Benchmark for Li3SmBi2 (P-3m1)

Lattice constant c: calculated: PBEsol 7.303 Å | measured: 7.362 Å (single crystal, 200 K, single-crystal X-ray diffraction)
Lattice constant a: calculated: PBEsol 4.681 Å | measured: 4.64 Å (single crystal, 200 K, single-crystal X-ray diffraction)
Volume: calculated: PBEsol 23.1 Å³/atom; PBE 23.4 Å³/atom; SevenNet-0 (machine-learned potential) 23.65 Å³/atom; PET-OMat-S (machine-learned potential) 23.53 Å³/atom; r2SCAN 23.26 Å³/atom | measured: 22.88 Å³/atom (200 K, diffraction)